We ran r2SCAN+U+rVV10 on titanium oxysulfate [P4/n, No. 85] and found that its formation energy is -2.23 eV per atom. Experimentally, TiO(SO4) (phase not stated) has a formation enthalpy of -1637 kJ/mol (298 K).
We ran r2SCAN+rVV10 on Ba<sub>2</sub>(PO<sub>4</sub>)I [I4/mcm, No. 140] and found that its density is 5.26 g/cm³, its energy above competing phases is 127 meV/atom and its cohesive energy is 5.48 eV/atom.
We ran DFT (r2SCAN) on the LiCaAlN<sub>2</sub> (1 0 2) surface [P2<sub>1</sub>/c, No. 14] and found that its ionization energy is 3.50 eV.
When NiAs-type rhodium monotelluride is calculated with r2SCAN+rVV10, the volume is 19.7 Å³ per atom. As measured, RhTe (P63/mmc) has a volume of 19.51 Å³/atom (diffraction).